Crystal	Space group	System	Functional	Remark	Result	observed
NaBiTi2O6	P4mm	-	DFT-PBE	-	a-axis lattice constant 5.362 Å; cell length c 4.617 Å; density 5.301 g/cm^3; nearest-neighbor distance averaged over all atoms 1.958 Å	Na0.5Bi0.5TiO3 (alloy, rhombohedral perovskite, R3c): density 6.01 g/cm³ (ceramic, X-ray density, powder XRD Rietveld)
InGaS2	P-6m2, no. 187	+3% [0001] uniaxial strain	PBE+D3	-	V/N 25.1 Å³/atom	-
Al2NP	P3m1, no. 156	at 1.5 GPa	PET-OMAD-S (machine-learned potential)	-	V/N 14.7 Å³/atom	-
SnSi11	Cm, no. 8	-1.5% [001] uniaxial strain	PET-OMAD-S (machine-learned potential)	-	V/N 20.9 Å³/atom	-
AgNaF2	R-3m, no. 166	-	PBE+D3	doubtful	directional harmonic mean hole mass ⟨1/m_h*⟩⁻¹ 4.882 m₀	-
HfTaZr2Si4	Pmmm, no. 47	-	PET-MAD-S 1.6 (machine-learned potential)	-	V/N 17.5 Å³/atom	-
GaAlAs2	P-4m2	-4.5% biaxial strain in the (001) plane, other dimensions held	r²SCAN+D3(BJ)	-	calculated smallest direct gap 1.694 eV	-
NiTi martensite	-	-	DFT-PBEsol	-	a-axis lattice constant 2.872 Å; unit-cell edge length b 3.974 Å; cell length c 4.853 Å; density 6.679 g/cm^3; nearest-neighbor distance averaged over all atoms 2.509 Å; angle between the a and c axes of the conventional cell 106.9 °	a = 2.904, b = 4.121, c = 4.649 Å (powder, X-ray diffraction, on the paper's own axes), density 6.45 g/cm³ (martensite)
rutile-type tellurium dioxide	-	-	DFT-PBEsol	-	ΔE_f -0.92 eV atom⁻¹	TeO2 (P41212): formation enthalpy -77.69 kcal/mol (298 K)
In2GaAl2Sb5	R3m, no. 160	-0.5% [1-100] uniaxial strain	PBE+D3	-	V/N 32.2 Å³/atom	-
PtSn4	Ccce, no. 68	under biaxial strain of +1% in the (001) plane	revPBE	-	N(E) within ~0.2 eV of E_F 0.394 states/eV per atom; E_strain 1.436 meV per atom; mean in-plane stress σ_∥ (positive = tensile) 0.955 GPa	-
LaMn4Al8	I4/mmm, no. 139	-	DFT-PBEsol	-	a-axis lattice constant 8.839 Å; cell length c 5.134 Å; density 4.756 g/cm^3; nearest-neighbor distance averaged over all atoms 2.634 Å; shortest bond length from La to its first coordination sphere 3.015 Å; longest La–neighbour distance in the first coordination sphere 3.379 Å	a = 9.02, c = 5.16 Å (ThMn12 type)
LaYAl2O6	Fm-3m, no. 225	-	SevenNet-l3i5 (machine-learned potential)	-	V/N 10.7 Å³/atom	-
SrCaRh3O8	R3m, no. 160	-	MACE-MPA-0 (machine-learned potential)	without LO-TO splitting	ω_max(Γ) 547 1/cm	-
fcc copper	-	-	SevenNet-0 (machine-learned potential)	-	shear modulus (VRH average) 37.86 GPa; Young's modulus E in the Hill approximation 104.4 GPa; ν_H 0.378; speed of sound (longitudinal, polycrystalline) 4.649 km s⁻¹; transverse elastic wave velocity in the polycrystal 2.056 km s⁻¹; Debye temperature from elastic wave velocities 303.6 K	shear modulus 48.3 GPa (fcc), Young's modulus 125 GPa (fcc, 298 K), Poisson's ratio 0.34 (fcc, 298 K), longitudinal speed of sound 4700 m/s (mean value), transverse speed of sound 2325 m/s (fcc), Debye temperature 315 K (fcc, 298 K)
WMoS4	P-6m2, no. 187	under biaxial strain of -1% in the (0001) plane	GFN1-xTB (tight binding)	doubtful: it relaxed to a cell whose proportions differ from the given one's by over 8%	calculated smallest direct gap 1.247 eV	unstrained Mo0.5W0.5S2 (alloy, P63/mmc): smallest direct gap 1.86 eV (300 K, A exciton transition energy, exciton binding not added)
SiGe3O8	Immm	-1% biaxial strain in the (001) plane	DFT-PBE	-	a-axis lattice constant 5.653 Å; unit-cell edge length b 6.182 Å; cell length c 6.285 Å; density 5.655 g/cm^3; nearest-neighbor distance averaged over all atoms 1.833 Å; shortest bond length from O to its first coordination sphere 1.791 Å	-
VBrCl	Cm, no. 8	+1% [100] uniaxial strain	optB88-vdW	-	magnetization M 0.00 Bohr magnetons per atom	-
K3NiO3	C2/m, no. 12	-	PBE+U	-	magnetization M 0.00 Bohr magnetons per atom	-
Ti3PtSi4	P2_1/m, no. 11	+1.2% [100] uniaxial strain	DFT-PBE	-	N(E) within ~0.4 eV of E_F 0.522 states/eV per atom; E_strain 0.506 meV per atom; axial stress under uniaxial loading (tensile positive) 0.890 GPa	-
nickel tungstate (NiWO4)	P2/c, no. 13	ferromagnetic (100) planes stacked antiferromagnetically	DFT-r2SCAN	-	density 7.979 g/cm^3; nearest-neighbor distance averaged over all atoms 1.883 Å	-
NbW	R-3m, no. 166	-	PW91	-	N(E) within ~0.2 eV of E_F 0.881 states/eV per atom	-
Cu3In2AlO6	C2/m, no. 12	-	DFT-PBEsol	doubtful	directional harmonic mean hole mass ⟨1/m_h*⟩⁻¹ 3.584 m₀	-
Mg2CdZnO4	P4/mmm	at 12 GPa	PET-MAD-S 1.6 (machine-learned potential)	without LO-TO splitting	ω_max(Γ) 644 1/cm	-